{"compound": "L12 ZrPt₃", "space_group": "Pm3̄m, No. 221", "method": "DFT (PBEsol)", "bulk modulus [GPa]": 251}
{"compound": "TiRh4Zn2Ge", "space_group": "P4/mmm", "system": "-1% biaxial strain in the (001) plane", "method": "r2SCAN meta-GGA", "density of states within about 0.2 eV of the Fermi level [states/eV per atom]": 0.257, "energy relative to the unstrained cell [meV/atom]": 2.107, "mean in-plane stress, positive in tension [GPa]": -2.327}
{"compound": "trirutile MgTa₂O₆", "system": "(001)-plane biaxial strain: -1.5%", "method": "MACE-MPA-0 (machine-learned potential)", "volume [Å³ per atom]": 11.5, "observed": "unstrained MgTa2O6 (P42/mnm): volume 11.38 Å³/atom (diffraction)"}
{"compound": "niobium lead gallium carbide Nb₄PbGaC₂", "space_group": "P6̄m2, No. 187", "method": "v2-sregTM", "reflectance at 589 nm [%]": 50.65, "refractive index at 589 nm": 3.535, "extinction coefficient at 589 nm": 2.844, "refractive index at 193 nm": 1.824, "extinction coefficient at 193 nm": 2.536}
{"compound": "gamma-Ca₂SiO₄", "method": "r2SCAN meta-GGA", "hole mass (harmonic mean over directions) [m_e]": 3.393}
{"compound": "BeZnSi₂P₄", "space_group": "C2, No. 5", "method": "HSE06 hybrid DFT", "calculated band gap [eV]": 1.99}
{"compound": "Au-Rh compound AuRh₇", "space_group": "Fm3̄m, No. 225", "system": "+1.2% [110] uniaxial strain", "method": "r2SCAN+rVV10", "density of states within about 0.2 eV of the Fermi level [states/eV per atom]": 1.580, "energy relative to the unstrained cell [meV/atom]": 2.073, "uniaxial stress, positive in tension [GPa]": 3.896}
{"compound": "V2WMn2", "space_group": "R-3m", "method": "r2SCAN meta-GGA", "lattice constant a [Å]": 4.149, "lattice constant c [Å]": 12.65, "density [g/cm³]": 10.45, "mean distance to the nearest neighbour [Å]": 2.522}
{"compound": "Ta-Pd compound TaPd₃", "space_group": "Pmmn, No. 59", "method": "LDA (VWN)", "density of states within about 0.2 eV of the Fermi level [states/eV per atom]": 0.541}
{"compound": "WIn2OF5", "space_group": "I4mm", "system": "at 12 GPa", "method": "SevenNet-l3i5 (machine-learned potential)", "volume [Å³ per atom]": 13.6}
{"compound": "hafnium indium carbide Hf₂In₂C", "space_group": "R3̄m, No. 166", "method": "DFT-LDA", "density of states within about 0.2 eV of the Fermi level [states/eV per atom]": 0.378}
{"compound": "ordered In₀.₂Ga₀.₈N", "space_group": "Cm, No. 8", "method": "PET-OMAD-S (machine-learned potential)", "volume [Å³ per atom]": 12.1}
{"compound": "Al₅BN₅P", "space_group": "Cm, No. 8", "system": "in the Ga₅BN₅P lattice", "method": "r2SCAN meta-GGA", "remark": "doubtful: the result may have an error that comes from the set-up or the analysis", "mean distance from the Al site to its first shell of neighbours [Å]": 1.982}
{"compound": "O3-NaScO₂", "system": "+6.75% [0001]/[11̄00] shear strain", "method": "TPSS", "median energy of the optical transitions [eV]": 8.149, "energy relative to the unstrained cell [meV/atom]": 8.951, "shear stress [GPa]": 3.679}
{"compound": "lithium plutonium oxide Li₃PuO₄", "space_group": "I4/mmm, No. 139", "method": "r2SCAN meta-GGA", "formation energy [eV per atom]": -2.67}
{"compound": "full-Heusler Co₂FeSi", "system": "+3.6% [001]/[110] shear strain", "method": "DFT-LDA", "calculated band gap [eV]": 0.00}
{"compound": "Mg3Y2O6", "space_group": "R3m", "method": "HSE06 hybrid DFT", "density [g/cm³]": 3.843, "mean distance to the nearest neighbour [Å]": 2.019, "lattice constant a [Å]": 3.537, "lattice constant c [Å]": 41.49, "mean distance from the Y site to its first shell of neighbours [Å]": 2.222}
{"compound": "niobium iridium silicide NbIrSi", "space_group": "Pnma, No. 62", "system": "in the ZrIrSi lattice", "method": "r2SCAN meta-GGA", "bulk modulus [GPa]": 178}
{"compound": "ordered Hf₀.₂₅Zr₀.₅Ti₀.₂₅O₂", "space_group": "C222, No. 21", "method": "DFT-LDA", "calculated band gap [eV]": 2.99}
{"compound": "Ni-Co-Sn compound Ni₅Co₂Sn", "space_group": "I4/mmm, No. 139", "system": "pressure: 2.5 GPa", "method": "DFT (PBEsol)", "density of states within about 0.2 eV of the Fermi level [states/eV per atom]": 1.006, "spin polarisation near the Fermi level [%]": -50.45, "largest spin moment on one atom [μB]": 1.698}
{"compound": "Zr-Pd-Au compound Zr₂PdAu₃", "space_group": "P4mm, No. 99", "method": "vdW-DF", "density of states within about 0.2 eV of the Fermi level [states/eV per atom]": 0.478}
{"compound": "scheelite-type BaWO₄", "space_group": "I4₁/a, No. 88", "system": "(001) plane strained biaxially by -2.25%, remaining dimensions unchanged", "method": "r2SCAN meta-GGA", "energy relative to the unstrained cell [meV/atom]": 10.12, "mean in-plane stress, positive in tension [GPa]": -4.088}
{"compound": "palladium silver telluride Pd₅Ag₂Te", "space_group": "I4mm, No. 107", "system": "-2.4% [001] uniaxial strain", "method": "r2SCAN meta-GGA", "volume [Å³ per atom]": 16.5}
{"compound": "PtN2O2", "space_group": "R-3m", "method": "rev-vdW-DF2", "extinction coefficient at 193 nm": 0.937}